Calculated properties

With HSE06 with spin-orbit coupling where it matters, over all directions, we obtain for Zn2GeS4 [I-42m] an electron effective mass m* of 0.33 m0.

With r2SCAN meta-GGA, we obtain for ilmenite-type MgGeO3 an ε∞ of 3.38, a wavenumber of the softest optical phonon of 204 1/cm and a highest Γ-point phonon frequency including LO–TO splitting of 758 1/cm.

With r2SCAN meta-GGA, we obtain for Nb3Si2 (niobium silicide) [P4/mbm] a γ_min for Γ-point modes with ω > 50 cm⁻¹ of 1.21, a mode Grüneisen parameter γi for the highest zone-centre optical mode of 1.60, a pressure coefficient dν/dP of the highest optical mode at Γ of 3.74 cm⁻¹ per GPa, a maximum phonon frequency ω_max at the Gamma point (no NAC) of 471 1/cm, a dω/dP of the highest Raman-active mode of 3.74 cm⁻¹ per GPa and a B (hydrostatic compression) of 202 GPa.

Calculations on TiNbCu [P4/nmm] with r2SCAN meta-GGA yield a width of the energy window where the principal components of Re ε differ in sign of 0.00 eV, a chroma C* of 4, a L* of 81, a CIELAB red–green component of 4, a colour coordinate b* of 2 and a minimum plasma energy over polarizations of 3.65 eV.

With Boltzmann equation in r²SCAN+rVV10, we obtain for Cu2HgSiTe2Se2 [Fmm2] (temperature: 300) an average lattice thermal conductivity at 300 K (r2SCAN+rVV10) of 0.889 W/mK, a lattice thermal conductivity along the least conductive direction at 300 K (BTE, r2SCAN) of 0.67 W/mK, a κL,max/κL,min at 300 K (r2SCAN, BTE) of 1.50, a mean relative phonon linewidth at 300 K (BTE, r2SCAN) of 4.41 % and a coherence fraction κC/(κP + κC) at 300 K from r2SCAN BTE calculations of 11.36 %.

Calculations on CaPt2Zn4 intermetallic [P42/mnm] with G₀W₀@r²SCAN yield a G0W0 quasiparticle lifetime of electrons 2 eV above the Fermi level of 8.9 fs, a G0W0 electron inelastic mean free path at 2 eV of 4.7 nm, a G0W0 electron inelastic mean free path at 5 eV of 0.9 nm, a τh at 2 eV (G₀W₀) of 10.5 fs and an inelastic mean free path (IMFP) of 2 eV holes from G₀W₀ of 4.1 nm.

Calculations on a (10-11) slab of V3Mn3Si2 (vanadium manganese silicide) [R32] with r2SCAN meta-GGA yield a work function Φ of 3.95 eV.

With an independent-particle absorption spectrum (r²SCAN, shifted to HSE06's gap), we obtain for ScSbTe3 [R3m] a calculated offset of the absorption edge above Eg of 0.35 eV, a double refraction for 589 nm light of 0.090 and a refractive index at 589 nm of 4.63.

With r²SCAN+rVV10, we obtain for BaZnSbH [P4/nmm] a formation energy per atom of -0.70 eV atom⁻¹.

Calculations on YAgTe2 (yttrium silver telluride) [P-421m] (gap: G0W0, wavelength: 589, thickness: 500) with an independent-particle absorption spectrum with spin-orbit coupling (r²SCAN, with G0W0's shift) yield a calculated SOC-included offset of the absorption edge above Eg of 0.21 eV, a refractive index n at 589 nm (with SOC) of 3.48 and a SOC-included refractive-index anisotropy Δn at 589 nm of 0.110.

Calculations on Ca3GeN3 [R-3] with HSE06 hybrid DFT yield a calculated direct gap Eg^dir of 1.67 eV.

With r2SCAN meta-GGA, we obtain for Hf2CuAl3 intermetallic [R-3m] an intermediate principal plasma energy normalized to the largest of 0.99, a solar absorptance of a flat surface of 45 %, a daylight transmittance at a film thickness of 10 nm of 23 %, a plasmonic quality factor −ε1/ε2 at 633 nm of 0.00, a R(633 nm) of 48 % and a reflectivity difference ΔR between polarisations at λ = 633 nm of 4 points.

With r²SCAN with the coupling to phonons, we obtain for Cu3Zn4Ga intermetallic [P-6m2] an electronic heat capacity coefficient γel (r2SCAN functional) of 5.16 mJ/(mol K²).

With phonons alone in PBEsol, at 300 K, we obtain for Nb3Ge2 (niobium germanide) [P4/mbm] an electronic mean free path ℓ at T = 300 K of 2.8 nm.

Calculations on Nd3GaO6 (neodymium gallium oxide) [Cmc21] with HSE06+D3 yield a calculated density of 6.84 g/cm^3 and an E_compound − E_competing phases of -8 meV atom⁻¹.

Calculations on MnP-type VS (non-spin-polarized) with r2SCAN meta-GGA yield a volume per atom of 13.5 A^3/atom. When VS (Pnma) is measured, the volume is 14.11 Å³/atom (diffraction).